First-principles data

monoclinic Ba3SrZn2Bi2Sb2 in Pm was studied in r²SCAN+SOC, where its volume equals 36.3 Å³/atom.

rhombohedral Pt4Ag intermetallic in R-3m was studied in EAM (force field), where its volume equals 15.2 Å³/atom.

Within r2SCAN meta-GGA, Cs5AgCl4 in I4/mmm (+1.6% uniaxial strain along [001]) is found to have a volume of 45.4 Å³/atom.

Within GAM, tetragonal Ti2Ag intermetallic in I4/mmm (+1% uniaxial deformation along [100]) is found to have a volume of 17.8 Å³/atom.

When PbSe (Fm-3m) at ambient pressure is measured, the volume is 28.71 Å³/atom (diffraction). clausthalite (PbSe) (P = 2 GPa) was studied in HSE06 hybrid DFT, where its volume equals 28.3 Å³/atom.

Within HSE06 hybrid DFT, monoclinic Cd6Se3STe2 in C2 is found to have a volume of 30.4 Å³/atom.

tetragonal rubidium manganese iodide (Rb2MnI4) in I4/mmm was studied in MACE-MPA-0 (machine-learned potential), where its volume equals 45.0 Å³/atom.

rhombohedral yttrium carbide (YC6) in R-3m was studied in DFT (PBEsol), where its volume equals 10.1 Å³/atom.

In the lab, PdSe2 (Pbca) at ambient pressure shows a volume of 21.20 Å³/atom (diffraction). 1T-PdSe2 (P = 4 GPa) was studied in HSE06+D3(BJ), where its volume equals 17.8 Å³/atom.

Within r²SCAN+D4, rhombohedral magnesium indium gallium oxide (Mg2In3GaO8) in R-3m is found to have a volume of 12.1 Å³/atom.

monoclinic Rb4HClBr2 in P2/m (-2% uniaxial deformation along [001]) was studied in HSE06 hybrid DFT, where its volume equals 37.4 Å³/atom.

CdIn5 in P4/mmm was studied in DFT (PBEsol), where its volume equals 24.8 Å³/atom.

Within r2SCAN meta-GGA, TaNbAsP in Pc is found to have a volume of 16.7 Å³/atom.

IrAuIn2 in Fm-3m was studied in PET-MAD-S 1.6 (machine-learned potential), where its volume equals 17.8 Å³/atom.

orthorhombic Y4AsBi3 in Cmmm was studied in mBEEF, where its volume equals 29.6 Å³/atom.

AgCu2Bi in Pmmn was studied in N12 (remark: doubtful: it relaxed to a cell whose proportions differ from the given one's by over 8%), where its volume equals 17.5 Å³/atom.

In experiments on unstrained Si (Fd-3m), the volume is 20.02 Å³/atom (298 K, diffraction). Within spline MEAM (force field), open-framework Si (Si24) in Cmcm (-0.8% uniaxial deformation along [010]) is found to have a volume of 21.0 Å³/atom.

monoclinic GeTiO4 in Cc ((100)-plane biaxial strain: -1%) was studied in SevenNet-0 (machine-learned potential), where its volume equals 21.3 Å³/atom.

Within DFT (PBEsol), tetragonal silver scandium gallium selenide (Ag2ScGaSe4) in I-4 is found to have a volume of 25.4 Å³/atom.

Within r²SCAN+rVV10, orthorhombic Sc3NiCu2 intermetallic in Cmmm ((001)-plane biaxial strain: +3%) is found to have a volume of 16.8 Å³/atom.

Within CHGNet 0.3.0 (machine-learned potential), Ba2Bi2O2S3 in C2/m (-2.25% biaxial strain in the (100) plane) is found to have a volume of 24.8 Å³/atom.

orthorhombic KLaGe2O6 in Imm2 was studied in PBEsol+U, where its volume equals 11.0 Å³/atom.

Within MS-B86bl, tetragonal CaIr2BP in I4mm is found to have a volume of 15.7 Å³/atom.

Within DFT (PBEsol), rhombohedral SnGeSTe in R3m ((0001)-plane biaxial strain: +1.6%) is found to have a volume of 25.3 Å³/atom.

hexagonal HfAu2Al intermetallic in P6_3/mmc was studied in HSE06 hybrid DFT, where its volume equals 18.2 Å³/atom.

Within r2SCAN meta-GGA, tetragonal LaBi2O4Br in P4/mmm (+0.8% uniaxial deformation along [100]) is found to have a volume of 18.6 Å³/atom.

Within DFT-LDA, rhombohedral LaPdAuZn intermetallic in R3m is found to have a volume of 20.2 Å³/atom.

monoclinic Cd4Pb2Se3STe2 in C2 was studied in DFT (PBEsol), where its volume equals 32.7 Å³/atom.

Within PET-MAD-S 1.6 (machine-learned potential), monoclinic cesium gold copper arsenide (Cs4AuCuAs2) in C2/m is found to have a volume of 36.0 Å³/atom.

Within DFT (PBEsol), orthorhombic Ti3Ta2NbFe3Ru3 in Cmm2 is found to have a volume of 14.0 Å³/atom.

Within PET-OMat-S (machine-learned potential), HgCu4 in I4/m is found to have a volume of 13.8 Å³/atom.

Sn5SiP6 in Cm was studied in r²SCAN+rVV10, where its volume equals 25.6 Å³/atom.